DFT results

Q: What does HSE06@PBE give for a neutral He(i) center in Al2Se3 (space group Cc, #9) (simulation box of 30 atoms)?
A: The calculated largest gap near EF is 2.885 eV and the calculated energy separation between the highest filled and lowest empty states is 2.885 eV.
As measured, undoped Al2Se3 (Cc) has a band gap of 3.1 eV.